Q: What does r²SCAN+rVV10 give for Ta2Al [P-62m]?
A: The E_f is -0.07 eV atom⁻¹.
In experiments on Ta2Al (P42/mnm), the formation enthalpy is -34.2 kJ/mol (298 K, Knudsen effusion mass spectrometry).

Task: estimate the PET-OMAD-S (machine-learned potential) result for L10 TaIr.
Answer: C44 126.0 GPa, Voigt-Reuss-Hill Poisson ratio ν_VRH 0.330, vL (polycrystal) 4.609 km/s, transverse sound velocity vt of the polycrystalline aggregate 2.325 km/s and elastic Debye temperature θD 310.5 K

Q: What does r²SCAN+SOC give for HfGeS₂ [R-3m, No. 166]?
A: The calculated E_gap is 0.00 eV.

Q: What does PET-MAD-S 1.6 (machine-learned potential) give for LiZn₂GaPb [I-4m2, No. 119] (remark: without LO-TO splitting)?
A: The ω_max(Γ) is 245 cm-1.

Task: estimate the HSE06 result for Nb₃W₃Mo₃MnFe₂ [Imm2, No. 44] (remark: doubtful).
Answer: E_f 0.15 eV atom⁻¹

Q: What does r2SCAN give for KIF₂ [P6₃/mmc, No. 194] ((10-10) biaxial strain, ε = +1.5%)?
A: The minimum optical phonon frequency ω_min at the Γ point (imaginary modes negative) is -32.68 cm-1.

Task: estimate the TASK result for Ag₂ScInS₄ [I-4, No. 82].
Answer: me* 0.96 m_e

Task: estimate the B3LYP+SOC result for K₃LuNb₂O₈ [P-3m1, No. 164].
Answer: calculated E_gap 6.28 eV

Task: estimate the PET-OMAD-S (machine-learned potential) result for PtPdPb₄ [P4/mmm, No. 123].
Answer: E_f -0.17 eV atom⁻¹

Task: estimate the PBEsol result for Zn₄S₃Te [I-42m, No. 121].
Answer: me* 0.15 m_e

Task: estimate the HSE06 result for Si₄GeSn₃ [Cmm2, No. 35] ((001) biaxial strain, ε = +4.5%).
Answer: mean atomic volume 26.8 Å³ per atom

Q: What does HISS give for TaAlPt4 [F-43m]?
A: The density of states within about 0.2 eV of the Fermi energy is 0.324 states/eV per atom.

Q: What does PET-OMat-S (machine-learned potential) give for Fe₅NiGa₂ [I4/mmm, No. 139]?
A: The elastic Debye temperature θD is 389.5 K.

Task: estimate the PET-MAD-S 1.6 (machine-learned potential) result for BaCu₂SiS₃Se [P1, No. 1].
Answer: minimum optical phonon frequency ω_min at the Γ point (imaginary modes negative) 43.12 cm-1

Q: What does WC give for CuAg₃ [Pm-3m, No. 221]?
A: The E_f is 0.08 eV atom⁻¹.

Task: estimate the LDA result for PtAg3 [C2/m] (remark: doubtful: it includes the strain energy of another functional's geometry).
Answer: E_f 0.03 eV atom⁻¹

Q: What does PBEsol give for Ba3SnTe4 [Pm-3m]?
A: The Voigt–Reuss–Hill shear modulus is 17.19 GPa, the VRH-averaged elastic modulus E is 44.15 GPa, the largest normal-mode wavenumber at the simulation cell's Brillouin-zone center is 119.6 cm-1, the Voigt-Reuss-Hill Poisson ratio ν_VRH is 0.284, the vL (polycrystal) is 3.235 km/s and the transverse sound velocity vt of the polycrystalline aggregate is 1.777 km/s.

Q: What does r²SCAN50 give for RbKSeS [P3m1, No. 156] (using the CsKSeS cell parameters)?
A: The calculated E_gap is 4.43 eV.

Q: What does r²SCAN+SOC give for Ti₆ZnSn₂ [P-62m, No. 189]?
A: The mean atomic volume is 18.0 Å³ per atom.

Task: estimate the MS-PBEl result for BaCaMo₂N₂ [P-4m2, No. 115].
Answer: E_f -0.09 eV atom⁻¹

Q: What does OFR2 give for Sn3S2Se4 [P3m1]?
A: The orientationally averaged effective hole mass (harmonic average) is 0.625 m_e.

Task: estimate the HSE06 result for Hf₄RuCo [I422, No. 97].
Answer: mean atomic volume 18.9 Å³ per atom

Task: estimate the r2SCAN result for Mg2HgZnTe4 [Pmm2] (+1.6% biaxial strain in the (100) plane, other dimensions held).
Answer: E(ε) − E(0) 4.837 meV atom⁻¹ and half-trace of the in-plane stress tensor (compression negative) 1.423 GPa

Task: estimate the HISS result for MgNiGa [I4mm, No. 107].
Answer: minimum optical phonon frequency ω_min at the Γ point (imaginary modes negative) 162.3 cm-1

Task: estimate the PET-OMat-S (machine-learned potential) result for Ir₂Si₃ [P-3m1, No. 164].
Answer: bulk modulus 185 GPa

Task: estimate the PBEsol result for Pb₂TiHfO₆ [P4mm, No. 99] (remark: without LO-TO splitting).
Answer: ω_max(Γ) 775 cm-1

Task: estimate the PBEsol result for Na2InBiIBr5 [P1].
Answer: bulk modulus 16 GPa

Task: estimate the SOGGA result for stannite Cu₂CdSnSe₄ ((100) biaxial strain, ε = -3.6%) (remark: without LO-TO splitting).
Answer: ω_max(Γ) 234 cm-1

Q: What does revM11 give for ZrS3 [P21/m] (+2% uniaxial strain along [100], other dimensions held)?
A: The calculated E_gap is 6.96 eV.
In experiments on unstrained ZrS3 (P21/m), the band gap is 1.91 eV.

Q: What does TPSS give for TiPd₂ [I4/mmm, No. 139] (uniaxial [001] strain of -3%, laterally clamped)?
A: The density of states within about 0.2 eV of the Fermi energy is 0.672 states/eV per atom, the average electron speed at the Fermi level is 3.255 10⁵ m/s, the E(ε) − E(0) is 13.07 meV atom⁻¹ and the uniaxial stress (tension positive) is -8.799 GPa.

Q: What does PBEsol+DMFT give for MnW₃B₈ [Fmmm, No. 69] (remark: not the ground state)?
A: The largest paramagnetic-state d-shell local moment at long times is 3.122 Bohr magnetons and the largest instantaneous d-electron local moment is 3.385 Bohr magnetons.

Task: estimate the PBEsol result for low-pressure Mg₃BN₃ ((0001) biaxial strain, ε = -1.5%).
Answer: calculated E_gap 1.46 eV